Computed values

MgTe (F-43m); GW (G₀W₀@PBEsol); calculated VBM–CBM gap: 3.5 eV [observed: band gap 3.6 eV]
ordered Hf₀.₅Zr₀.₅Cl₄ (#3); r2SCAN+D3(BJ); minimum first-shell coordination distance d_min of Hf: 2.301 angstrom; longest Hf bond length in the first coordination shell: 2.634 angstrom
Ag6Ni6MnO14 (R-3); PBE+U; lattice parameter along the a axis: 7.936 angstrom; lattice parameter c: 16.70 angstrom
Ta (Im-3m); optB86b-vdW; C44: 78.65 GPa [observed: C44 82.49 GPa (bcc, single crystal, 300 K, adiabatic)]
YAlS₃ (#221), at 2.5 gigapascals; GGA-PBEsol (remark: doubtful); lowest Γ-point phonon frequency excluding acoustic modes (imaginary reported as negative): -169.9 cm-1
PtSeTe (#156), at 2 gigapascals; PBE+D3(BJ) (remark: without LO-TO splitting); highest Γ-point phonon frequency: 193 cm-1
Ba₃Ti₂SnO₉ (#35); rigid-ion Morse (force field) (remark: doubtful); mean atomic volume: 13 Å^3/atom
MnFe₃ (#65); LDA; average DOS within approximately ±0.2 eV of the Fermi level: 1.624 states/eV per atom; Fermi velocity averaged over the Fermi surface: 3.018 10⁵ m/s